zinc-blende AlAs [F-43m], neutral Al-on-As antisite, 54-atom cell by HSE → theoretical largest eigenvalue gap in the neighborhood of the Fermi level 0.397 eV, net spin magnetization integrated over the cell 2 μ_B, max. atomic spin moment m_s 0.175 μ_B [measured: undoped AlAs (zinc blende, F-43m): band gap 2.2 eV (300 K)]
Mg2Zn5S7 [R3m, rhombohedral], neutral vacancy on the sulfur sublattice (site 3 of 7), simulation box of 42 atoms by r²SCAN+D4 → theoretical largest eigenvalue gap in the neighborhood of the Fermi level 2.200 eV, theoretical HOMO-LUMO gap 2.200 eV
Mg3HgZn4Te8 [P3m1, trigonal] by HISS → theoretical largest eigenvalue gap in the neighborhood of the Fermi level 1.760 eV, theoretical HOMO-LUMO gap 1.760 eV
ThPbI6 [P-31c, trigonal], substitutional selenium impurity at the iodine site, 1-in-24 replacement by r²SCAN → theoretical largest eigenvalue gap in the neighborhood of the Fermi level 1.789 eV, theoretical HOMO-LUMO gap 0.725 eV
BaMgLa2O5 [Immm, orthorhombic] by r²SCAN → theoretical largest eigenvalue gap in the neighborhood of the Fermi level 3.039 eV, theoretical HOMO-LUMO gap 3.039 eV
tetragonal zircon BiVO4, substitutional gallium impurity at the vanadium site, 1-in-6 replacement by r²SCAN → theoretical largest eigenvalue gap in the neighborhood of the Fermi level 2.455 eV, theoretical HOMO-LUMO gap 0.000 eV
RbHg2F5 [Immm, orthorhombic], substitutional copper impurity at the mercury site, 1-in-10 replacement by GGA-PBEsol → theoretical largest eigenvalue gap in the neighborhood of the Fermi level 0.732 eV, theoretical HOMO-LUMO gap 0.732 eV
hexagonal perovskite BaNiO3, substitutional gold impurity at the nickel site, 1-in-6 replacement by PBEsol+U → theoretical largest eigenvalue gap in the neighborhood of the Fermi level 0.908 eV, theoretical HOMO-LUMO gap 0.000 eV
ZrSHBr, atomically thin sheet by r²SCAN → theoretical largest eigenvalue gap in the neighborhood of the Fermi level 2.428 eV, theoretical HOMO-LUMO gap 2.428 eV
MgMoN2 [P63/mmc] by TM → theoretical largest eigenvalue gap in the neighborhood of the Fermi level 0.819 eV, theoretical HOMO-LUMO gap 0.819 eV
2H-SiC [P63mc], V substituting for Si, 1 in 18 by SCAN0 (remark: doubtful) → theoretical largest eigenvalue gap in the neighborhood of the Fermi level 1.889 eV [measured: undoped SiC (2H, P63mc): band gap 3.2 eV]
Ca3BPO3 [P6_3/mmc, hexagonal] by HSE → theoretical largest eigenvalue gap in the neighborhood of the Fermi level 3.281 eV, theoretical HOMO-LUMO gap 3.281 eV
LiScTi2O6 [Pmc2_1, orthorhombic], substitutional lead impurity at the lithium site, 1-in-4 replacement by HSE → theoretical largest eigenvalue gap in the neighborhood of the Fermi level 2.553 eV, theoretical HOMO-LUMO gap 0.227 eV, net spin magnetization integrated over the cell 1 μ_B, max. atomic spin moment m_s 0.190 μ_B
KTaO3 [Pm-3m], Ra substituting for K, 1 in 8 by HSE → theoretical largest eigenvalue gap in the neighborhood of the Fermi level 3.541 eV, theoretical HOMO-LUMO gap 0.000 eV [measured: undoped KTaO3 (Pm-3m): band gap 3.42 eV]
YMoN3 [Ama2, orthorhombic], neutral vacancy on the molybdenum sublattice, simulation box of 30 atoms by HSE (remark: doubtful: a hybrid seldom loses a moment, so this one has probably kept a false state from its start) → theoretical largest eigenvalue gap in the neighborhood of the Fermi level 1.167 eV, theoretical HOMO-LUMO gap 1.167 eV, net spin magnetization integrated over the cell 0.000 μ_B, max. atomic spin moment m_s 0.048 μ_B
Rb2Sb2SSe3 [P1], As substituting for Se (site 1 of 3), 1 in 12 by LDA → theoretical largest eigenvalue gap in the neighborhood of the Fermi level 1.001 eV, theoretical HOMO-LUMO gap 0.252 eV
KTaN2 [I-42d, tetragonal], substitutional carbon impurity at the nitrogen site, 1-in-16 replacement by DSH (remark: doubtful) → theoretical largest eigenvalue gap in the neighborhood of the Fermi level 1.786 eV [measured: undoped KTaN2 (Pbca): band gap 2.5 eV (powder, diffuse reflectance)]
LiSnBr3 [R3c] by HSE06+SOC → theoretical largest eigenvalue gap in the neighborhood of the Fermi level 3.807 eV, theoretical HOMO-LUMO gap 3.807 eV
Te2As2Se, substitutional scandium impurity at the tellurium site in a sheet, 1-in-24 replacement by r²SCAN+D3(BJ) (remark: doubtful: the cells may differ in a second way, such as a distortion that only some of them made, so their differences needn't come from the stated change) → theoretical largest eigenvalue gap in the neighborhood of the Fermi level 0.871 eV
Mg3CdO4 [Pmn2_1, orthorhombic], substitutional gallium impurity at the cadmium site, 1-in-4 replacement by HSE → theoretical largest eigenvalue gap in the neighborhood of the Fermi level 3.377 eV, theoretical HOMO-LUMO gap 0.000 eV
cubic RbCdF3 [Pm-3m, cubic], substitutional indium impurity at the cadmium site, 1-in-7 replacement by vdW-DF3-opt2 → theoretical largest eigenvalue gap in the neighborhood of the Fermi level 2.900 eV, theoretical HOMO-LUMO gap 0.000 eV
H2MoO3Cl2 [Pmn21], Ta substituting for Mo, 1 in 4 by rev-vdW-DF2 → theoretical largest eigenvalue gap in the neighborhood of the Fermi level 1.755 eV, theoretical HOMO-LUMO gap 0.233 eV
Ba8AgAs5 [I-4], Ge substituting for As (site 1 of 2), 20% Ge by WC → theoretical largest eigenvalue gap in the neighborhood of the Fermi level 0.397 eV, theoretical HOMO-LUMO gap 0.000 eV
InNbO4 [P2/c], Mn substituting for In, 1 in 4 by HSE (remark: doubtful) → theoretical largest eigenvalue gap in the neighborhood of the Fermi level 2.342 eV